With HSE06, we obtain for ZnBeO2 (Pna21) a calculated band-gap energy of 4.71 eV.
Calculations on Ba4Hf3O10 (I4/mmm) with DD-RSH-CAM with spin-orbit coupling yield a calculated band-gap energy of 6.43 eV.
Calculations on MgCdTeS (R3m, rhombohedral) with HSE06 yield a calculated band-gap energy of 1.61 eV.
With HSE06, we obtain for RbGe (I4_1/acd, tetragonal) a calculated band-gap energy of 1.49 eV.
With HSE06, we obtain for Cu2CdGeTeS3 (Cm, monoclinic) a calculated band-gap energy of 1.21 eV.
Calculations on MgHgGe2P4 (I-4, tetragonal) with r2SCAN yield a calculated band-gap energy of 1.35 eV.
With HSE06, we obtain for CsTe4Se2 (P1, triclinic) a calculated band-gap energy of 1.25 eV.
With r²SCAN+rVV10, we obtain for Ba2Sb (I4/mmm) a calculated band-gap energy of 0.00 eV.
Calculations on Mg8V5O16 (Cm) with r²SCAN+U yield a calculated band-gap energy of 0.40 eV.
Calculations on Lu2Se2S (Immm, orthorhombic) with HSE06+D3 yield a calculated band-gap energy of 1.56 eV.
Calculations on MgB2O4 (C2/c, monoclinic) with HSE06 yield a calculated band-gap energy of 8.93 eV.
Calculations on InGa3O6 (Cm, monoclinic) with DD-r²SCANH with spin-orbit coupling yield a calculated band-gap energy of 4.93 eV. In the lab, In0.5Ga1.5O3 (alloy, monoclinic beta-Ga2O3 type (dominant), C2/m) shows a band gap of 4.55 eV (film).
With DD-RSH-CAM with spin-orbit coupling, we obtain for Cd2TeSe (P-4m2, tetragonal) a calculated band-gap energy of 1.52 eV.
Calculations on Nb2O2(Se2O5)(SeO3)2 (Pc, monoclinic) with TASK yield a calculated band-gap energy of 3.40 eV.
Calculations on LaGeSbO6 (P312, trigonal) with HSE06 yield a calculated band-gap energy of 5.52 eV.
Calculations on ZrNbO4 (C2/m) with HSE06 yield a calculated band-gap energy of 1.39 eV.